Calculated properties

In experiments on AgAlS2 (P3m1), the volume is 18.14 Å³/atom (diffraction). Within HSE06 hybrid DFT, silver thioaluminate (AgAlS2) in P3m1, No. 156 is found to have a volume of 18.4 Å^3/atom.

In2MnZr6 in P-62m, No. 189 was studied in HSE06 hybrid DFT, where its volume equals 21.5 Å^3/atom.

Experiment gives unstrained AgZnPO4 (P21/c) a volume of 14.08 Å³/atom (296 K, diffraction). silver zinc phosphate (AgZnPO4) in I-4, No. 82 (-1.6% equibiaxial strain in (001)) was studied in revM06, where its volume equals 14.2 Å^3/atom.

Within GAM, BaCaNi in P21/m, No. 11 (uniaxial strain ε = +1% along [100]) is found to have a volume of 36.3 Å^3/atom.

Within r2SCAN meta-GGA, Cs2F4Sr in I4/mmm, No. 139 (-0.5% equibiaxial strain in (001)) is found to have a volume of 23.8 Å^3/atom.

ordered CdS0.2Te0.8 in I-4, No. 82 was studied in PET-OMAD-S (machine-learned potential), where its volume equals 32.1 Å^3/atom.

Within r2SCAN meta-GGA, COZr2 in R-3m, No. 166 (P = 4 GPa) is found to have a volume of 12.4 Å^3/atom.

Within PET-OMat-S (machine-learned potential), GeN2OSi in P1, No. 1 (+1.5% equibiaxial strain in (001)) is found to have a volume of 12.8 Å^3/atom.

F2Fe2OSe2Sr2 in I4/mmm, No. 139 (P = 8 GPa) was studied in MACE-MPA-0 (machine-learned potential), where its volume equals 16.7 Å^3/atom.

Within LAK, NbTi in Fd-3m, No. 227 is found to have a volume of 18.6 Å^3/atom.

BaCdOSe in P63mc, No. 186 (+1.5% equibiaxial strain in (0001)) was studied in DFT-LDA, where its volume equals 24.0 Å^3/atom.

ordered Ge0.5Sn0.5S0.5Te0.5 in C2/m, No. 12 was studied in HISS, where its volume equals 26.0 Å^3/atom.